Computed values

TiMoSe2S2 (P-6m2) by DFT (LDA) -> near-Fermi-level density of states (DOS, window half-width ≈ 0.2 eV) 0.239 states/eV per atom
zinc-blende aluminium arsenide by DFT-PBEsol -> lattice constant a 5.682 Å, ρ 3.690 g/cm³, nearest-neighbor distance averaged over all atoms 2.460 Å; vs observed: a = 5.63 Å (cubic), density = 3.73 g/cm³ (300 K)
Gd2SeP (R-3m) by SevenNet-l3i5 (machine-learned potential) -> heat of formation -1.84 eV atom⁻¹
La2FeAlO6 (P4/mmm), at 5 GPa by DFT (LDA) (remark: doubtful) -> largest atomic spin magnetic moment 2.315 μ_B
ordered Ta0.25Nb0.75Se2 (P2/m) by PBE+D3(BJ) -> ρ 7.085 g/cm³, nearest-neighbor distance averaged over all atoms 2.595 Å, lattice constant a 5.912 Å, length of lattice vector b 3.419 Å, cell parameter along the c axis 12.81 Å, angle between the a and c axes of the conventional cell 98.93 °
Cs2BiAsO4 (C2) by DFT-PBEsol -> hole effective mass (harmonic mean over directions) 2.237 m_e
tetradymite-type Sb2SeTe2, +2% biaxial strain in the (0001) plane, other dimensions held by PBE+D3(BJ) (remark: without LO-TO splitting) -> ω_max(Γ) 173 cm⁻¹; vs observed: unstrained Sb2SeTe2 (rhombohedral tetradymite-type, R-3m): highest zone-centre phonon = 168 cm⁻¹ (300 K, polarised micro-Raman)
rutile-type iron difluoride, +1% uniaxial strain along [001] by DFT-PBE -> largest atomic spin magnetic moment 3.606 μ_B, E(ε) − E(0) 0.278 meV/atom, uniaxial stress σ (positive in tension) 0.887 GPa; vs observed: unstrained FeF2 (P42/mnm): ordered moment = 4 μB (for Fe, 23 K)
BiIn2GaO6 (R3) by MACE-MPA-0+D3(BJ) (machine-learned potential) -> lowest zone-centre optic mode frequency (negative when imaginary) 105.5 cm⁻¹
CrFeZnTl (P4mm) by PBE+rVV10L (remark: not the ground state) -> atomic volume 15.8 A^3/atom
RhCo6Ni5 (P3m1), +0.8% uniaxial strain along [0001] by DFT-PBE -> lattice constant a 2.527 Å, cell parameter along the c axis 24.57 Å, ρ 9.165 g/cm³, nearest-neighbor distance averaged over all atoms 2.482 Å, shortest Rh–X distance (X in the first shell) 2.527 Å, longest Rh bond length in the first coordination shell 2.641 Å
Pb2TiTaO6 (P4/mmm) by DFT-PBE -> lattice constant a 4.033 Å, cell parameter along the c axis 8.091 Å, ρ 9.326 g/cm³, nearest-neighbor distance averaged over all atoms 2.157 Å, shortest Ti–X distance (X in the first shell) 2.017 Å, longest Ti bond length in the first coordination shell 2.033 Å
Ga5In3N8 (P3m1) by DFT (r2SCAN) -> atomic volume 12.9 A^3/atom
Ga2AlAs3 (P3m1), -1.6% biaxial strain in the (10-10) plane by GW (G0W0@PBE) -> computed bandgap 1.28 eV
TaMo2CrN4 (P3m1) by DFT (r2SCAN) (remark: doubtful) -> atomic volume 9.8 A^3/atom
ordered Sn0.5Ge0.5 (R-3m), -1.5% biaxial strain in the (0001) plane by GFN1-xTB (tight binding) -> E(ε) − E(0) 4.310 meV/atom, average of the two in-plane principal stresses (tension taken as positive) -1.602 GPa
NaI (Fm-3m), -3% uniaxial strain along [111] by DFT-PBE -> hole effective mass (harmonic mean over directions) 0.745 m_e
TaWS2Se2, isolated sheet, +1.5% biaxial strain in its plane by PW91 -> near-Fermi-level density of states (DOS, window half-width ≈ 0.2 eV) 0.431 states/eV per atom
ordered HgS0.25Se0.25Te0.5 (P3m1) by DFT (r2SCAN) -> lattice constant a 4.470 Å, cell parameter along the c axis 29.29 Å, ρ 7.655 g/cm³, nearest-neighbor distance averaged over all atoms 2.704 Å, shortest Se–X distance (X in the first shell) 2.687 Å, longest Se bond length in the first coordination shell 2.717 Å
WS2 (P63/mmc), -1% biaxial strain in the (0001) plane by rSCAN -> computed bandgap 0.99 eV; vs observed: unstrained WS2 (P63/mmc): band gap = 1.3 eV (approximate)
RbAu4Ga6 (P-6m2) by PET-OMat-S (machine-learned potential) -> Hill-averaged shear modulus G_H 22.45 GPa, Young's modulus E in the Hill approximation 60.03 GPa, single-crystal elastic constant C11 92.41 GPa, single-crystal elastic constant C12 47.32 GPa, single-crystal elastic constant C13 49.85 GPa, single-crystal elastic constant C33 75.75 GPa
nickel monosilicide (F-43m) by DFT-PBE -> atomic volume 17.1 A^3/atom; vs observed: NiSi (Pnma): volume = 12.10 Å³/atom (diffraction)
Al4N3P (Pm) by optB88-vdW -> conduction-band effective mass 0.25 m_e
GeSi3O8 (P3), at 1.5 GPa by DFT (r2SCAN) -> lattice constant a 4.972 Å, cell parameter along the c axis 8.712 Å, ρ 2.536 g/cm³, nearest-neighbor distance averaged over all atoms 1.615 Å, shortest Si–X distance (X in the first shell) 1.597 Å, longest Si bond length in the first coordination shell 1.618 Å
zirconium disulphide, isolated sheet, +2% biaxial strain in its plane by DFT (LDA) -> E(ε) − E(0) 8.868 meV/atom, average in-plane stress (tensile positive) 1.814 N/m
Ni2Al (P-3m1), +1.5% uniaxial strain along [11-20] by r2SCAN+rVV10 -> atomic volume 11.1 A^3/atom
BiFeTe3 (Pm-3m) by DFT (LDA) (remark: doubtful) -> atomic volume 25.0 A^3/atom
CoBr2, sheet by LAK -> net magnetization 1.00 μ_B/atom
WNbO4 (Cmmm), at 4 GPa by DFT-PBEsol -> near-Fermi-level density of states (DOS, window half-width ≈ 0.2 eV) 0.507 states/eV per atom
CdZn2In2O6 (R3m), +1.6% biaxial strain in the (11-20) plane by rSCAN -> conduction-band effective mass 0.17 m_e
ordered SrHf0.5Ti0.5O3 (Fm-3m), +2.4% biaxial strain in the (001) plane, other dimensions held by DFT-PBE (remark: doubtful) -> hole effective mass (harmonic mean over directions) 1.310 m_e, E(ε) − E(0) 17.30 meV/atom
LaLuAl2O6 (P4/mmm), at 4.5 GPa by DFT-PBE -> conduction-band effective mass 0.53 m_e